According to DFT-r2SCAN, WN (tungsten mononitride) [Pm3̄m] has a compression modulus of 371 GPa. Experiment gives WN (P-6m2) a bulk modulus of 342 GPa (powder, hydrostatic volume compression). At the DFT-r2SCAN level, ZrB₂ (zirconium diboride) [P6/mmm] shows a compression modulus of 243 GPa. As measured, it has a bulk modulus of 218 GPa. According to DFT-r2SCAN, TiTaN₂ [I4₁/amd] (ordered alloy) has a compression modulus of 322 GPa. According to DFT-r2SCAN, W₂C (ditungsten carbide) [P3̄1m] has a compression modulus of 352 GPa. According to DFT-r2SCAN, Zr (zirconium) [P6₃/mmc] has a compression modulus of 95 GPa. In the lab, Zr (alpha (hcp), P63/mmc) shows a bulk modulus of 93.55 GPa (hydrostatic synchrotron XRD in diamond anvil cell). At the DFT-r2SCAN level, TiSi₂ (titanium disilicide) [Fddd] shows a compression modulus of 151 GPa. Measurements on TiSi2 (Fddd) find a bulk modulus of 148.9 GPa (single crystal, Hill average of Nakamura's measured elastic constants). According to DFT-r2SCAN, Mo (molybdenum) [Im3̄m] has a compression modulus of 273 GPa. In experiments on it, the bulk modulus is 261.2 GPa (bcc, polycrystal, 293 K). At the DFT-r2SCAN level, NbB2 [P6/mmm] shows a compression modulus of 297 GPa. At the DFT-r2SCAN level, MoSi2 [I4/mmm] shows a compression modulus of 219 GPa. When it is measured, the bulk modulus is 210 GPa. According to DFT-r2SCAN, TaN (tantalum nitride) [P6̄2m] has a compression modulus of 324 GPa. Experiment gives it a bulk modulus of 288 GPa (powder, synchrotron X-ray diffraction in a diamond anvil cell).